DFT results

Task: estimate the DFT-PBEsol result for La6CuSe5 [C2/m].
Answer: V/N 27 Å³ per atom

Task: estimate the DFT (LDA) result for Sr<sub>2</sub>Ca<sub>3</sub>Bi<sub>2</sub>O<sub>2</sub> [P-4m2].
Answer: V/N 25 Å³ per atom

Q: What does MACE-MPA-0 (machine-learned potential) give for AcOH [R-3m]?
A: The V/N is 18 Å³ per atom.

Q: What does PET-MAD-S 1.6 (machine-learned potential) give for Nb2VWC3 [R3m]?
A: The V/N is 12 Å³ per atom.

Q: What does MACE-MPA-0 (machine-learned potential) give for Ca<sub>3</sub>SnPb<sub>2</sub>Hg<sub>3</sub>O<sub>6</sub>Cl<sub>6</sub> [Cm]?
A: The V/N is 22 Å³ per atom.

Measurements on NdScO3 (Pnma) find a volume of 12.91 Å³/atom (diffraction).
Task: estimate the PET-OMat-S (machine-learned potential) result for neodymium scandate [Pnma].
Answer: V/N 13 Å³ per atom

Q: What does DFT-HSE06 give for Fe<sub>2</sub>CoNiGe<sub>8</sub> [Immm] (remark: doubtful)?
A: The V/N is 17 Å³ per atom.

Q: What does DFT-r2SCAN give for In2Ga2S5Se [C2]?
A: The V/N is 21 Å³ per atom.

Q: What does r²SCAN+rVV10 give for Y2Fe3Al [P63/mmc]?
A: The V/N is 17 Å³ per atom.

Q: What does DFT-r2SCAN give for Ti<sub>3</sub>V<sub>2</sub>Al [Cmmm]?
A: The V/N is 15 Å³ per atom.

Q: What does PET-OMat-S (machine-learned potential) give for La<sub>2</sub>PdAs [Cmcm]?
A: The V/N is 28 Å³ per atom.

Task: estimate the DFT-r2SCAN result for YSc<sub>2</sub>In<sub>3</sub>Te<sub>6</sub> [C2/m].
Answer: V/N 32 Å³ per atom

Q: What does optPBE-vdW give for V<sub>5</sub>Pd [Cmmm]?
A: The V/N is 14 Å³ per atom.

When Ag (Fm-3m) is measured, the volume is 17.06 Å³/atom (diffraction).
Q: What does EAM (force field) give for Ag [Fm-3m]?
A: The V/N is 17 Å³ per atom.

Q: What does DFT-HSE06 give for MoCrAsP<sub>3</sub> [Cm]?
A: The V/N is 14 Å³ per atom.

Task: estimate the DFT-PBEsol result for BaPd<sub>2</sub>AsSb [Fmmm] (remark: doubtful: it relaxed to a cell whose proportions differ from the given one's by over 8%).
Answer: V/N 22 Å³ per atom

Task: estimate the DFT-r2SCAN result for Nb<sub>2</sub>CN [P6<sub>3</sub>/mmc].
Answer: V/N 11 Å³ per atom

Q: What does rVV10 give for ordered Hf<sub>0.5</sub>Ti<sub>0.5</sub>S<sub>0.5</sub>Se<sub>1.5</sub> [Pm]?
A: The V/N is 23 Å³ per atom.

Task: estimate the EAM (force field) result for WAg [Cmme].
Answer: V/N 17 Å³ per atom

Q: What does MACE-MPA-0 (machine-learned potential) give for Sr3ReO6 [I4/m]?
A: The V/N is 15 Å³ per atom.

Experiment gives RbScS2 (R-3m) a volume of 23.98 Å³/atom (293 K, diffraction).
Q: What does r²SCAN+D3(BJ)-ATM give for RbScS<sub>2</sub> [R-3m]?
A: The V/N is 24 Å³ per atom.

Q: What does SCAN give for PtSi<sub>2</sub> [Fm-3m]?
A: The V/N is 16 Å³ per atom.

Task: estimate the DFT-HSE06 result for Y<sub>6</sub>NiSiGe [P-6].
Answer: V/N 25 Å³ per atom

Task: estimate the DFT-PBEsol result for BaNiSb [P2<sub>1</sub>3].
Answer: V/N 26 Å³ per atom

Task: estimate the PET-MAD-S 1.6 (machine-learned potential) result for Ag<sub>2</sub>SnS<sub>2</sub>Se [Cmc2<sub>1</sub>].
Answer: V/N 26 Å³ per atom

As measured, NaAlSe2 (C2/c) has a volume of 24.88 Å³/atom (diffraction).
Task: estimate the DFT (LDA) result for NaAlSe<sub>2</sub> [I-42d].
Answer: V/N 25 Å³ per atom

Task: estimate the MACE-MPA-0 (machine-learned potential) result for IrCo<sub>7</sub>Ni<sub>2</sub> [C2/m].
Answer: V/N 11 Å³ per atom

Experimentally, EuIn4 (C2/m) has a volume of 27.29 Å³/atom (diffraction).
Q: What does DFT-r2SCAN give for EuIn<sub>4</sub> [C2/m]?
A: The V/N is 28 Å³ per atom.

Q: What does DFT-r2SCAN give for K2Sn4Se5S3 [P1]?
A: The V/N is 32 Å³ per atom.

Q: What does DFT-PBEsol give for Ga<sub>2</sub>Al<sub>2</sub>N<sub>3</sub>P [Cmm2]?
A: The V/N is 13 Å³ per atom.

Measurements on KMnF4 (P21/c) find a volume of 14.15 Å³/atom (293 K, diffraction).
Q: What does DFT-PBEsol give for potassium tetrafluoromanganate(III) [P2<sub>1</sub>/c]?
A: The V/N is 14 Å³ per atom.

Q: What does DFT-r2SCAN give for Ag<sub>4</sub>Cu<sub>5</sub> [C2/m]?
A: The V/N is 14 Å³ per atom.